formula & space group & case & method & remark & bulk modulus [GPa] & experiment \\
\hline
In3SbAs2 & P3m1 & - & SevenNet-0 (machine-learned potential) & - & 39 & - \\
InGa$_{3}$S$_{4}$ & P3m1, trigonal & - & PBE+D3(BJ) & - & 34 & - \\
Si$_{3}$CO$_{8}$ & C2, monoclinic & - & MACE-MPA-0 (machine-learned potential) & - & 33 & - \\
Rh & - & - & DFT (LDA) & - & 324 & bulk modulus 282 GPa (fcc) \\
MnFeCo3Ni3 & P-4m2 & - & MEAM (force field) & - & 189 & - \\
AsAlO3 & R3m & - & SevenNet-l3i5+D3(BJ) (machine-learned potential) & - & 117 & - \\
TaIr$_{2}$WO$_{8}$ & Cmm2, orthorhombic & - & PET-OMAD-S (machine-learned potential) & doubtful: it relaxed to a cell whose proportions differ from the given one's by over 8% & 264 & - \\
BaCaHf$_{2}$O$_{6}$ & Fm$\bar{3}$m, cubic & - & MACE-MPA-0 (machine-learned potential) & - & 166 & - \\
LuCdSn & F$\bar{4}$3m, cubic & - & DFT-PBEsol & - & 57 & - \\
half-Heusler TiNiGe & F$\bar{4}$3m, cubic & - & DFT-r2SCAN & - & 162 & - \\
GdGaO$_{3}$ & R3c, rhombohedral & - & SevenNet-0 (machine-learned potential) & - & 131 & - \\
arsenolite (As$_{2}$O$_{3}$) & - & - & rev-vdW-DF2 & - & 14 & bulk modulus 7 GPa (synchrotron powder XRD equation of state) \\
inverse perovskite Ba$_{3}$PbO & - & - & vdW-DF-cx & - & 41 & - \\
Cd$_{5}$SeTe$_{4}$ & I4/mmm, tetragonal & - & MACE-MPA-0 (machine-learned potential) & - & 43 & - \\
Sn$_{2}$PbSi & Pmm2, orthorhombic & - & PET-OMat-S (machine-learned potential) & - & 38 & - \\
Mg$_{3}$Cd$_{5}$Te$_{8}$ & Amm2, orthorhombic & Amm2 atomic arrangement with 54% mixed pairs & PET-MAD-S 1.6+D3(BJ) (machine-learned potential) & - & 39 & - \\